At the DFT (PBE) level, AlAsO4 (space group Cmmm) shows a density of 4.93 g/cm³, an energy relative to the most stable decomposition products of 65 meV/atom and a cohesive energy of the solid of 5.06 eV/atom. Experimentally, AlAsO4 (alarsite, P3121) has a density of 3.32 g/cm³.
According to r²SCAN+rVV10, KTiO2F (space group #63) has a magnetic moment per atom of 0.00 μ_B/atom.
At the r²SCAN+rVV10 level, SrPdAs2 (space group Cmcm) shows a density of 5.99 g/cm³, an energy relative to the most stable decomposition products of -3 meV/atom, a cohesive energy of the solid of 4.02 eV/atom and an electronic density of states at the Fermi level N(EF) of 0.05 per eV per atom.
According to DFT (r2SCAN), CaTiO3 (space group #161) (temperature: 300) has a 4-phonon to total scattering rate ratio for heat-carrying modes (phonon BTE, r2SCAN, 300 K) of 11 % and a Λ50 at 300 K (phonon BTE, r2SCAN) of 13.1 nm.
According to DFT (r2SCAN), Li3P (space group Fm-3m) has a formation energy per atom of -0.76 eV/atom.
At the r²SCAN+rVV10 level, Na7TaAs4 (space group #215) (remark: without LO-TO splitting) shows a highest optical phonon frequency at Γ of 265 1/cm.
At the DFT (r2SCAN) level, Na2Ni3S4 (space group #1) shows a density of 3.63 g/cm³, an energy relative to the most stable decomposition products of 88 meV/atom and a cohesive energy of the solid of 3.77 eV/atom.
At the DFT (PBE) level, ZrAu2Zn (space group Fm-3m) shows a formation energy per atom of -0.49 eV/atom.
At the PET-MAD level, rutile TaO2 (space group P42/mnm) (temperature: 1600) shows an average linear CTE (300–1600 K, MD with a universal MLIP) of 4.7 ppm/°C and a max-to-min spread Δα of the unit-cell axial expansivities between 300 and 1600 K in MD simulations using a universal potential of 27.0 ppm/°C.
At the an independent-particle absorption spectrum (r²SCAN, shifted to HSE06's gap) level, thortveitite-type Mg2As2O7 shows an E(α = 1 μm⁻¹) of 5.58 eV, a high-frequency dielectric constant ε∞ in the independent-particle approximation of 2.90, a V-number of 56.1, a polarization-dependent absorption edge shift of 0.76 eV and a calculated energy of the absorption threshold above the fundamental gap of 0.06 eV.
According to a learned potential, at 300 K with vibrations, on a structure that the potential relaxed and DFT didn't, NaHoIn6 (space group #123) has a MLIP atomic volume at 300 K with phonon contributions of 24.51 Å3/atom.
At the DFT (r2SCAN) level, SrHfN2 (space group P4/nmm) shows a high-frequency dielectric constant of 5.98, a lowest Γ-point optical vibrational wavenumber of 78 1/cm, a maximum zone-center phonon frequency with LO-TO splitting of 775 1/cm and a mean polar phonon frequency of 106 1/cm.
At the DFT (r2SCAN) level, HoVO4 (space group I41/amd) (remark: 4f levels left out) shows a calculated electronic band gap of 3.33 eV. As measured, HoVO4 (I41/amd) has a band gap of 3.79 eV (optical absorption).
According to hybrid DFT (HSE06), SbCl2F (space group #2) has a calculated electronic band gap of 4.53 eV.
According to hybrid DFT (HSE06), TeSeO4 (space group #9) has a calculated electronic band gap of 4.73 eV.
At the hybrid DFT (HSE06) level, PbWO3(TeO3) (space group #8) shows a calculated smallest direct band-gap energy Eg,dir of 3.88 eV.